Crystal & Space group & Case & Functional & Remark & Volume [A^3/atom] & measured \\
\hline
SnTiBa2O6 & P4/mmm, tetragonal & +2.4% uniaxial deformation along [001] & LDA+U & - & 13 & - \\
CsCl-type ZnAu & - & - & PET-OMAD-S (machine-learned potential) & - & 15 & volume = 15.48 Å³/atom (diffraction) \\
ZrHf3O8 & P1, triclinic & - & MACE-MPA-0 (machine-learned potential) & - & 11 & - \\
MoW2O9 & Cmmm, orthorhombic & +0.75% uniaxial deformation along [001] & MACE-MPA-0 (machine-learned potential) & - & 16 & - \\
BaH2Cu3V2O10 & C2/m, monoclinic & (010)-plane biaxial strain: -1% & GGA-PBE & - & 12 & unstrained BaH2Cu3V2O10 (C2/m): volume = 11.64 Å³/atom (diffraction) \\
Fe & Fm-3m, cubic & - & rSCAN & doubtful & 10 & volume = 11.58 Å³/atom (diffraction) \\
In6P3As2Sb & P3m1, trigonal & - & PW91 & - & 29 & - \\
Co3Ru3Nb2 & P-4m2, tetragonal & -1% uniaxial deformation along [100] & GGA-PBEsol & - & 13 & - \\